First-principles data

With PET-MAD-S 1.6 (machine-learned potential), we obtain for monoclinic yttrium scandium nitride YScN2 (C2/m) (remark: without LO-TO splitting) a highest zone-center phonon frequency of 614 cm-1.
With DFT-PBEsol, we obtain for the (100) surface of C54 TiGe2 (Fddd) (5.0 Å film) a density of states within about 0.2 eV of the Fermi level of 0.717 states/eV per atom.
Calculations on the (100) surface plane of monoclinic yttrium scandium aluminum nitride YScAlN3 (C2/m) (thickness t = 4.8 Å) with DFT (LDA) yield a work function of 3.48 eV.
With PBE0, we obtain for the neutral point defect V_Se (site 1 of 4) in trigonal ordered W0.5Mo0.5SSe (P3m1) (calculated in a cell of 36 atoms) a computed widest gap near the Fermi level of 1.425 eV and a computed gap between filled and empty levels of 1.425 eV. As measured, W0.5Mo0.5SSe (alloy, P63/mmc) has an optical gap of 1.74 eV (nanostructure, UV-Vis absorbance).